DFT results

Compound & Space group & Case & Functional & Result & experiment \\
\hline
Ti₃Hf₂N₅ & C2/m & under biaxial strain of -1% in the (001) plane & DFT (r2SCAN) & lattice constant a 9.663 Å; lattice constant b 4.329 Å; lattice constant c 6.899 Å; density 9.206 g/cm³; mean distance to the nearest neighbour 2.141 Å; shortest distance from N to its first shell of neighbours 2.122 Å & - \\
NbVSi4 & F222 & at 2.5 GPa & DFT-PBE & lattice constant a 4.664 Å; lattice constant b 8.224 Å; lattice constant c 8.550 Å; density 5.189 g/cm³; mean distance to the nearest neighbour 2.512 Å; mean distance from the V site to its 14 nearest neighbours 2.802 Å & - \\
CoLaF₆ & P4₂/mcm & - & PBE+U & lattice constant a 5.013 Å; lattice constant c 8.695 Å & - \\
W2SeTe3 & P3m1 & at 6 GPa & PBE+D3(BJ) & lattice constant a 3.365 Å; lattice constant c 12.95 Å; density 10.84 g/cm³; mean distance to the nearest neighbour 2.640 Å; shortest distance from Te to its first shell of neighbours 2.690 Å; longest distance from Te to its first shell of neighbours 2.700 Å & - \\
Heusler AlNi₂Ti & - & - & DFT (r2SCAN) & lattice constant a 5.847 Å; density 6.387 g/cm³; mean distance to the nearest neighbour 2.532 Å & a = 5.85 Å (L2_1 (Heusler)), density 6.38 g/cm³ (DO3) \\
Ti₂WNbO₈ & Pm & - & DFT-PBEsol & lattice constant a 4.757 Å; lattice constant b 2.888 Å; lattice constant c 9.499 Å; density 6.368 g/cm³; mean distance to the nearest neighbour 1.952 Å; β of the conventional cell 90.25 ° & - \\
GeF₂ & P2₁2₁2₁ & under biaxial strain of -1.5% in the (100) plane & rev-vdW-DF2 & lattice constant a 4.713 Å; lattice constant b 5.127 Å; lattice constant c 7.828 Å; density 3.884 g/cm³; mean distance to the nearest neighbour 1.908 Å; shortest distance from F to its first shell of neighbours 1.901 Å & GeF2 (P212121): a = 4.682, b = 5.158, c = 8.312 Å (diffraction, on the paper's own axes); unstrained GeF2 (orthorhombic, P212121): density 3.64 g/cm³ (298 K) \\
CdI2-type MgBr₂ & P3̄m1 & under biaxial strain of +0.5% in the (0001) plane & PBE+D3(BJ) & lattice constant a 3.833 Å; lattice constant c 6.246 Å; density 3.847 g/cm³; mean distance to the nearest neighbour 2.675 Å; shortest distance from Br to its first shell of neighbours 2.675 Å; longest distance from Br to its first shell of neighbours 2.675 Å & unstrained MgBr2 (P-3m1): density 3720 kg/m³, or 3.72 g/cm³ (298 K); unstrained MgBr2 (hexagonal, P-3m1): a = 3.822, c = 6.269 Å \\
CdAg₂Mg & Fm3̄m & - & DFT-PBEsol & lattice constant a 6.589 Å; density 8.184 g/cm³; mean distance to the nearest neighbour 2.853 Å & a = 6.639 Å (diffraction) \\
CoMoZrSi₂ & I4̄m2 & under biaxial strain of +0.5% in the (001) plane & DFT-PBEsol & lattice constant a 3.763 Å; lattice constant c 10.55 Å; density 6.720 g/cm³; mean distance to the nearest neighbour 2.460 Å; shortest distance from Zr to its first shell of neighbours 2.900 Å; longest distance from Zr to its first shell of neighbours 3.239 Å & - \\
TaNbN2 & P-3m1 & P-3m1 order with 25% unlike pairs & DFT-PBEsol & lattice constant a 2.951 Å; lattice constant c 11.06 Å; density 12.02 g/cm³; mean distance to the nearest neighbour 2.189 Å & - \\
RuOS & Pmn21 & -0.8% biaxial strain in the (001) plane & DFT-PBEsol & lattice constant a 3.292 Å; lattice constant b 5.152 Å; lattice constant c 4.185 Å; density 6.977 g/cm³; mean distance to the nearest neighbour 1.861 Å; shortest distance from Ru to its first shell of neighbours 2.123 Å & - \\